First-principles data

| compound | symmetry | case | measured | theory | remark | atomic volume [Å³ per atom] |
|---|---|---|---|---|---|---|
| trigonal SrGeCO | P3m1 | - | - | MACE-MPA-0 (machine-learned potential) | - | 19 |
| tetragonal CuW | P4/mmm | - | - | PW91 | - | 14 |
| tetragonal MnFeNi2 | I-4m2 | uniaxial strain ∥ [100]: -0.75% | - | PBEsol | not the ground state; doubtful: the cells may be in different spin or electronic states, so their differences needn't come from the stated change | 11 |
| Pb8SSe7 | Amm2 | -1% uniaxial strain along [100] | - | rev-vdW-DF2 | - | 29 |
| tetragonal SnZn3Te4 | P4/mmm | at a pressure of 4 GPa | - | LDA | - | 23 |
| Ag2CuSn3 | P63/mmc | - | - | MACE-MPA-0 (machine-learned potential) | - | 22 |
| Si | Ia-3 | - | volume = 18.26 Å³/atom (diffraction) | MACE-MPA-0 (machine-learned potential) | - | 18 |
| cubic V4CN3 | Pm-3m | uniaxial strain ∥ [001]: -1.2% | - | GFN1-xTB (tight binding) | - | 8 |
| hexagonal Mo3ReS8 | P-6m2 | at a pressure of 3 GPa | - | GFN1-xTB (tight binding) | doubtful: it relaxed to a cell whose proportions differ from the given one's by over 8% | 17 |
| rhombohedral AgInSe2 | R-3m | - | AgInSe2 (I-42d): volume = 27.27 Å³/atom (diffraction) | r2SCAN | - | 23 |
| tetragonal InAu2N | P4/mmm | - | - | LDA | - | 22 |
| tetragonal CaRuO3 | I4/mcm | - | CaRuO3 (Pnma): volume = 11.29 Å³/atom (diffraction) | PBE | - | 12 |
| hexagonal BiNbSe4 | P-6m2 | - | - | PBE+D3(BJ) | - | 24 |
| B2 CoFe | Pm-3m | +2.4% uniaxial strain along [001] | unstrained CoFe (Pm-3m): volume = 11.66 Å³/atom (diffraction) | PBE | - | 12 |
| AuTlSe2 | I-4m2 | - | - | LDA | - | 24 |
| tetragonal MoGeSi | I4mm | - | - | r2SCAN | - | 14 |